DFT results

| Crystal | Space group | expt. | Method | r2SCAN band gap without spin-orbit coupling [eV] |
|---|---|---|---|---|
| CaLaAuTe3 | P21/m | - | DFT (r2SCAN) | 0.61 |
| ThPoO | P4/nmm | - | DFT (r2SCAN) | 0.85 |
| CsIrO4 | C2/c, #15 | - | DFT (r2SCAN) | 0.76 |
| K3OCl | Pnma, #62 | - | DFT (r2SCAN) | 1.58 |
| AgSbF4 | I41md | - | DFT (r2SCAN) | 2.67 |
| AgBiMoO5 | C2/c, #15 | - | DFT (r2SCAN) | 0.92 |
| SrGeOS2 | P212121, #19 | band gap = 3.9 eV (298 K, UV-vis diffuse reflectance) | DFT (r2SCAN) | 3.74 |
| RbTlCdBr4 | P21/m | - | DFT (r2SCAN) | 3.89 |
| ordered Ba0.75Sr0.25O | Cmmm, #65 | - | DFT (r2SCAN) | 2.44 |
| Y4N2S3 | Pnnm, #58 | - | DFT (r2SCAN) | 1.50 |
| C6H16Cl2GeN8 | C2/c | - | DFT (r2SCAN) | 3.42 |
| Ba4AsPCl2 | P2/m, #10 | - | DFT (r2SCAN) | 1.30 |
| Cs3NbTe2S2 | Fmm2, #42 | - | DFT (r2SCAN) | 2.00 |
| NaCd2ScF8 | Cmmm, #65 | - | DFT (r2SCAN) | 5.19 |
| YBi2O4I | P4/mmm | - | DFT (r2SCAN) | 1.76 |
| RbCu2I3 | Cmcm, #63 | - | DFT (r2SCAN) | 2.72 |
| Pb7SnTe8 | Fm-3m | - | DFT (r2SCAN) | 0.62 |
| Ag2PtCl6 | R-3 | - | DFT (r2SCAN) | 1.71 |
| BaH2At | Fmmm, #69 | - | DFT (r2SCAN) | 3.28 |
| CsTlO | C2/m, #12 | - | DFT (r2SCAN) | 1.82 |
| C7H9N3O4 | P-1, #2 | - | DFT (r2SCAN) | 2.15 |
| BiH4Cl | P21/m | - | DFT (r2SCAN) | 0.50 |
| Cs5AgSb2 | R-3m | - | DFT (r2SCAN) | 1.37 |
| Ta2Co2InSb | I-42d, #122 | - | DFT (r2SCAN) | 1.00 |
| CsRe3Se4Br2 | P21/c | - | DFT (r2SCAN) | 1.62 |
| LaZn3P3 | Pnma, #62 | LaZn3P3 (hexagonal ScAl3C3-type, P63/mmc): band gap = 0.4 eV (powder, UV-Vis diffuse reflectance) | DFT (r2SCAN) | 0.38 |
| C5H8ClN3 | C2/m, #12 | - | DFT (r2SCAN) | 2.99 |
| lintisite (Na3LiTi2Si4O14·2H2O) | - | - | DFT (r2SCAN) | 4.11 |
| K2AgBi | Cmcm, #63 | - | DFT (r2SCAN) | 1.25 |
| AgAlGeTe4 | I-4, #82 | - | DFT (r2SCAN) | 0.72 |
| Y2(SeO4)3 (yttrium(III) selenate) | R-3c, #167 | - | DFT (r2SCAN) | 5.12 |
| Ba2Ca2P2S | I4/mmm, #139 | - | DFT (r2SCAN) | 0.79 |